crystal	space group	system	experiment	theory	remark	cell volume per atom [A^3/atom]
Li₂BiSbO₄	P2/m, #10	-	-	DFT-r2SCAN	-	13
CeCuGe	P6₃/mmc, #194	-	volume = 21.15 Å³/atom (diffraction)	DFT-PBEsol	-	20
cubic antiperovskite K₃OI	-	-	volume = 29.49 Å³/atom (diffraction)	DFT-HSE06	-	30
Mg₃Cu₃S₄Te₂	P3m1, #156	under 1 GPa	-	DFT-PBEsol	-	22
ordered Cd₀.₅Hg₀.₅Te	P-4m2, #115	under 8 GPa	-	AM05	-	31
CdBeZn₂S₄	P3m1, #156	-	-	TM	doubtful: the cell isn't fully relaxed	19
KAg₂YCl₆	R-3, #148	-	-	DFT (LDA)	-	27
ordered Ga₀.₅Al₀.₅N	Pmmn, #59	under 2 GPa	-	PET-MAD-S 1.6 (machine-learned potential)	-	9
MgAgS₂O₆	C2/m, #12	-	-	DFT-HSE06	-	14
GeSiC	P3m1, #156	-	-	DFT-PBEsol	-	14
ordered Sn₀.₂₅Si₀.₇₅	Imm2, #44	+0.8% axial strain in the [001] direction	-	mBEEF	-	23
CdMg₂Se₂Te	Cmc2₁, #36	-	-	PET-OMAD-S+D3(BJ) (machine-learned potential)	-	28
SrZn₂Ge₂	P-3m1, #164	-	-	PET-OMat-S (machine-learned potential)	-	23
LaZrSbO₆	P312, #149	-	-	DFT (LDA)	-	14
EuCuCoP₂	I-4m2, #119	-	-	MACE-MPA-0 (machine-learned potential)	-	15
InGa₃Al₃N₇	R3m, #160	-	-	DFT-PBEsol	-	12